Calculated properties

[SCAN+rVV10] WAs2 (tungsten diarsenide) in #12 (remark: doubtful: it includes the strain energy of another functional's geometry): formation energy per atom = 0.54 eV/atom
[DFT (LDA)] AlB2-type uranium disilicide: density of states within about 0.2 eV of the Fermi energy = 1.933 states/eV per atom, average electron speed at the Fermi level = 1.693 10⁵ m/s, spin polarization near the Fermi level = 38.78 %, largest local magnetic moment (spin contribution) = 0.971 μ_B
[DFT-HSE06] rhodium tin telluride RhSnTe in #14, biaxially strained by -3% in the (010) plane: computed smallest direct gap = 0.635 eV, E(ε) − E(0) = 29.05 meV atom⁻¹, direction-averaged in-plane stress σip (positive for tension) = -7.205 GPa
[MS-B86bl] rutile tin dioxide: computed smallest direct gap = 1.159 eV; vs experimental value: band gap 3.6 eV (n-type)
[DFT (LDA)] B2 TiRu in #221, -1.5% [111] uniaxial strain: average volume per atom = 13.8 Å3/atom; vs experimental value: unstrained TiRu (Pm-3m): volume 14.47 Å³/atom (diffraction)
[DFT-HSE06] intermetallic Fe3Co3Cu4 in #156: average volume per atom = 12.3 Å3/atom
[DFT-PBEsol] Ni3Ag2In in C2: density of states within about 0.2 eV of the Fermi energy = 0.772 states/eV per atom
[TM] L12 FePd3: average volume per atom = 14.1 Å3/atom
[DFT-PBEsol] intermetallic CaLaIn4 in #216: density of states within about 0.2 eV of the Fermi energy = 0.687 states/eV per atom
[HSE12s] Mn5CoSn6 in Immm: density of states within about 0.4 eV of the Fermi energy = 0.404 states/eV per atom, spin polarization near the Fermi level = -11.69 %, largest local magnetic moment (spin contribution) = 4.433 μ_B
[LAK] AgZn2GaO4 in I-42m, at 16 GPa: computed bandgap = 0.71 eV
[DFT-PBEsol] cesium chloride CsCl3 in #166: formation energy per atom = -1.12 eV/atom
[DFT-HSE06] V2MoSe2Te4 in #156, constrained to the Nb2MoSe2Te4 lattice: magnetic moment = 0.22 μ_B/atom
[MS2] Rb3NbSe3Te in #36, ordered Cm structure with 40% unlike-atom pairs (remark: doubtful: it includes the strain energy of another functional's geometry): formation energy per atom = -1.08 eV/atom
[GW (G0W0 from r2SCAN)] OsO4 (osmium tetroxide) in #15, external pressure of 1.5 GPa: computed smallest direct gap = 6.401 eV, median energy of optical excitations = 9.541 eV
[DFT (LDA)] Co2RuNi2Al5 in P4mm, -3% uniaxial strain along [001]: magnetic moment = 0.01 μ_B/atom
[DFT-r2SCAN] BiScOS2 in #129: average volume per atom = 19.4 Å3/atom
[DFT-PBEsol] CuCrO2 in P63/mmc, +0.75% biaxial strain in the (0001) plane: magnetic moment = 0.75 μ_B/atom
[PET-MAD-S 1.6+D3(BJ) (machine-learned potential)] C7H3F2P in P21/m: lowest zone-center optical phonon frequency (negative if imaginary) = 46.20 cm^-1
[SCAN+rVV10] intermetallic Co5PtAl6 in #65: density of states within about 0.4 eV of the Fermi energy = 0.376 states/eV per atom, spin polarization near the Fermi level = 37.09 %, largest local magnetic moment (spin contribution) = 0.863 μ_B
[DFT-HSE06] NaLiSc2S4 in P3m1: computed bandgap = 2.52 eV
[mTASK] intermetallic Fe2Pt3Pd7 in #12: magnetic moment = 0.84 μ_B/atom
[MS0] intermetallic Ag5Cu3 in #107, -1% [100] uniaxial strain: density of states within about 0.2 eV of the Fermi energy = 0.252 states/eV per atom
[DFT-HSE06] Cu2CaSiSSe3 in #8: computed smallest direct gap = 2.647 eV